First-principles data

Within r2SCANh+D4, hexagonal La2O3 (biaxial ε_∥ = -3%, (0001) plane) is found to have a calculated band gap E_g of 5.04 eV. When unstrained La2O3 (P-3m1) is measured, the band gap is 5.4 eV (single crystal, optical absorption edge).